Computed values

| Compound | Space group | System | Functional | Remark | Result | measured |
|---|---|---|---|---|---|---|
| trigonal Al₂TaTi₃C₂ | P3m1 | - | PBEsol | - | resistivity from phonons at 300 K (in the basal plane) 15.82 μΩ cm; resistivity from phonons at 300 K (along c) 47.34 μΩ cm; electron-phonon coupling constant λ 0.187; electrons' mean free path at 300 K 11.49 nm | - |
| tetragonal NiSrGe | P4/nmm | - | r2SCAN | - | resistivity from phonons at 300 K (in the basal plane) 46.52 μΩ cm; resistivity from phonons at 300 K (along c) 116.0 μΩ cm; electron-phonon coupling constant λ 0.775; electrons' mean free path at 300 K 2.959 nm | - |
| Zr4AuIn3 | P4/mmm | - | r2SCAN | - | resistivity from phonons at 300 K (in the basal plane) 19.37 μΩ cm; resistivity from phonons at 300 K (along c) 64.17 μΩ cm; electrons' mean free path at 300 K 7.251 nm | - |
| h-ZrRuP | P-62m | - | r2SCAN | doubtful | resistivity from phonons at 300 K (in the basal plane) 612.4 μΩ cm; resistivity from phonons at 300 K (along c) 117.7 μΩ cm; electron-phonon coupling constant λ 2.412; electrons' mean free path at 300 K 0.726 nm | electron–phonon coupling constant 0.79 (by McMillan's formula, from Tc and the specific-heat Debye temperature) |
| trigonal PtRh₂Ru₃ | P3m1 | - | r2SCAN | - | resistivity from phonons at 300 K (in the basal plane) 10.83 μΩ cm; resistivity from phonons at 300 K (along c) 22.72 μΩ cm; electron-phonon coupling constant λ 0.592; electrons' mean free path at 300 K 4.428 nm | - |
| tetragonal W₂Ti₂CN | I-4m2 | - | PBEsol | doubtful | resistivity from phonons at 300 K (in the basal plane) 101.7 μΩ cm; resistivity from phonons at 300 K (along c) 183.9 μΩ cm; electron-phonon coupling constant λ 1.011; electrons' mean free path at 300 K 1.425 nm | - |
| ZrRuIrSi2 | I-4m2 | on the lattice of ZrRuCoSi2 | PBEsol | - | resistivity from phonons at 300 K (in the basal plane) 21.33 μΩ cm; resistivity from phonons at 300 K (along c) 10.44 μΩ cm; electron-phonon coupling constant λ 0.366; electrons' mean free path at 300 K 7.298 nm | - |
| rhombohedral Al₄Ir₂Rh | R-3m | - | r2SCAN | - | resistivity from phonons at 300 K (in the basal plane) 10.86 μΩ cm; resistivity from phonons at 300 K (along c) 22.99 μΩ cm; electron-phonon coupling constant λ 0.412; electrons' mean free path at 300 K 10.03 nm | - |
| Zr5TiN6 | P-6m2 | - | PBEsol | - | resistivity from phonons at 300 K (in the basal plane) 27.30 μΩ cm; resistivity from phonons at 300 K (along c) 8.751 μΩ cm; electron-phonon coupling constant λ 0.339; electrons' mean free path at 300 K 9.564 nm | - |
| tetragonal Al₂Pt₂La | I4/mmm | - | r2SCAN | - | resistivity from phonons at 300 K (in the basal plane) 17.85 μΩ cm; resistivity from phonons at 300 K (along c) 46.75 μΩ cm; electron-phonon coupling constant λ 0.675; electrons' mean free path at 300 K 4.888 nm | - |
| tetragonal TiLaAs | P4/nmm | - | r2SCAN | - | resistivity from phonons at 300 K (in the basal plane) 34.73 μΩ cm; resistivity from phonons at 300 K (along c) 80.40 μΩ cm; electron-phonon coupling constant λ 0.272; electrons' mean free path at 300 K 5.476 nm | - |
| tetragonal Al₄Nb₂Sc | I4/mmm | - | r2SCAN | - | resistivity from phonons at 300 K (in the basal plane) 23.84 μΩ cm; resistivity from phonons at 300 K (along c) 20.32 μΩ cm; electron-phonon coupling constant λ 0.273; electrons' mean free path at 300 K 9.238 nm | - |
| tetragonal AgTiZr₂ | P4₂/mmc | - | r2SCAN | - | resistivity from phonons at 300 K (in the basal plane) 80.36 μΩ cm; resistivity from phonons at 300 K (along c) 72.95 μΩ cm; electron-phonon coupling constant λ 0.941; electrons' mean free path at 300 K 2.016 nm | - |
| tetragonal Au₃Pt | P4/mmm | - | PBEsol | - | resistivity from phonons at 300 K (in the basal plane) 4.004 μΩ cm; resistivity from phonons at 300 K (along c) 3.766 μΩ cm; electron-phonon coupling constant λ 0.236; electrons' mean free path at 300 K 26.43 nm | - |
| tetragonal CuAg₂GeS₄ | I-4 | lattice fixed to that of Ag₂CuSiS₄ | PBEsol | - | resistivity from phonons at 300 K (in the basal plane) 76.29 μΩ cm; resistivity from phonons at 300 K (along c) 89.80 μΩ cm; electron-phonon coupling constant λ 0.469; electrons' mean free path at 300 K 3.533 nm | - |
| tetragonal NiRuCaSi₂ | I-4m2 | lattice fixed to that of CaRuPtSi₂ | PBEsol | - | resistivity from phonons at 300 K (in the basal plane) 17.47 μΩ cm; resistivity from phonons at 300 K (along c) 15.51 μΩ cm; electron-phonon coupling constant λ 0.248; electrons' mean free path at 300 K 9.243 nm | - |
| hexagonal HfNbCSn | P6₃mc | - | r2SCAN | - | resistivity from phonons at 300 K (in the basal plane) 23.95 μΩ cm; resistivity from phonons at 300 K (along c) 73.97 μΩ cm; electron-phonon coupling constant λ 0.673; electrons' mean free path at 300 K 4.969 nm | - |
| trigonal Hf₄Mg₂CN | P-3m1 | - | r2SCAN | - | resistivity from phonons at 300 K (in the basal plane) 17.35 μΩ cm; resistivity from phonons at 300 K (along c) 69.27 μΩ cm; electron-phonon coupling constant λ 0.302; electrons' mean free path at 300 K 7.771 nm | - |
| hexagonal Ru₅Mo | P-62m | - | PBEsol | - | resistivity from phonons at 300 K (in the basal plane) 14.03 μΩ cm; resistivity from phonons at 300 K (along c) 14.74 μΩ cm; electron-phonon coupling constant λ 0.447; electrons' mean free path at 300 K 6.032 nm | - |
| rhombohedral AlCuCaBa | R3m | lattice fixed to that of BaCaCuGa | r2SCAN | - | resistivity from phonons at 300 K (in the basal plane) 63.87 μΩ cm; resistivity from phonons at 300 K (along c) 94.98 μΩ cm; electron-phonon coupling constant λ 0.559; electrons' mean free path at 300 K 4.249 nm | - |
| trigonal Ga₂V₃HfC₂ | P3m1 | lattice fixed to that of HfV₃Al₂C₂ | PBEsol | - | resistivity from phonons at 300 K (in the basal plane) 29.27 μΩ cm; resistivity from phonons at 300 K (along c) 52.37 μΩ cm; electron-phonon coupling constant λ 0.284; electrons' mean free path at 300 K 5.800 nm | - |
| SrMg6Y | P4/mmm | on the lattice of CaMg6Y | r2SCAN | - | resistivity from phonons at 300 K (in the basal plane) 20.61 μΩ cm; resistivity from phonons at 300 K (along c) 16.32 μΩ cm; electron-phonon coupling constant λ 0.357; electrons' mean free path at 300 K 7.235 nm | - |
| hexagonal HfN | P6₃/mmc | - | PBEsol | - | resistivity from phonons at 300 K (in the basal plane) 25.00 μΩ cm; resistivity from phonons at 300 K (along c) 7.007 μΩ cm; electron-phonon coupling constant λ 0.355; electrons' mean free path at 300 K 10.16 nm | HfN (Fm-3m): resistivity 32 μΩ cm (300 K) |
| tetragonal Cu₂WTiGe₄ | P4mm | - | PBEsol | doubtful | resistivity from phonons at 300 K (in the basal plane) 101.9 μΩ cm; resistivity from phonons at 300 K (along c) 173.8 μΩ cm; electron-phonon coupling constant λ 0.529; electrons' mean free path at 300 K 4.372 nm | - |
| hexagonal Al₃Cu₂IrY₃ | P-62m | - | r2SCAN | - | resistivity from phonons at 300 K (in the basal plane) 134.1 μΩ cm; resistivity from phonons at 300 K (along c) 59.85 μΩ cm; electron-phonon coupling constant λ 1.014; electrons' mean free path at 300 K 2.177 nm | - |
| tetragonal Au₄Pd₂La | I4/mmm | lattice fixed to that of SrPd₂Au₄ | PBEsol | - | resistivity from phonons at 300 K (in the basal plane) 10.38 μΩ cm; resistivity from phonons at 300 K (along c) 27.23 μΩ cm; electron-phonon coupling constant λ 0.217; electrons' mean free path at 300 K 13.40 nm | - |
| trigonal ordered YCuGe₀.₅Sn₀.₅ | P3m1 | - | r2SCAN | doubtful | resistivity from phonons at 300 K (in the basal plane) 25.02 μΩ cm; resistivity from phonons at 300 K (along c) 86.17 μΩ cm; electron-phonon coupling constant λ 0.091; electrons' mean free path at 300 K 26.33 nm | - |
| hexagonal GaV₄C₂As | P-6m2 | - | r2SCAN | - | resistivity from phonons at 300 K (in the basal plane) 24.69 μΩ cm; resistivity from phonons at 300 K (along c) 109.6 μΩ cm; electron-phonon coupling constant λ 0.438; electrons' mean free path at 300 K 4.747 nm | - |
| LaNi2P2 | I4/mmm | +1% biaxial strain in the (001) plane | r2SCAN | - | resistivity from phonons at 300 K (in the basal plane) 40.61 μΩ cm; resistivity from phonons at 300 K (along c) 24.21 μΩ cm; electron-phonon coupling constant λ 0.518; electrons' mean free path at 300 K 5.911 nm | unstrained LaNi2P2 (I4/mmm): resistivity 152 μΩ cm (polycrystal, 300 K, four-probe ac) |
| tetragonal ScCd₂Ge | P4/mmm | lattice fixed to that of Mg₂ScGe | PBEsol | - | resistivity from phonons at 300 K (in the basal plane) 9.575 μΩ cm; resistivity from phonons at 300 K (along c) 12.89 μΩ cm; electron-phonon coupling constant λ 0.253; electrons' mean free path at 300 K 13.89 nm | - |
| tetragonal Nb₂Hf₂N₃ | I4/mmm | - | r2SCAN | - | resistivity from phonons at 300 K (in the basal plane) 27.47 μΩ cm; resistivity from phonons at 300 K (along c) 27.06 μΩ cm; electron-phonon coupling constant λ 0.607; electrons' mean free path at 300 K 4.787 nm | - |
| rhombohedral La₂SbSe | R-3m | lattice fixed to that of La₂AsSe | r2SCAN | - | resistivity from phonons at 300 K (in the basal plane) 24.75 μΩ cm; resistivity from phonons at 300 K (along c) 20.87 μΩ cm; electron-phonon coupling constant λ 0.267; electrons' mean free path at 300 K 9.277 nm | - |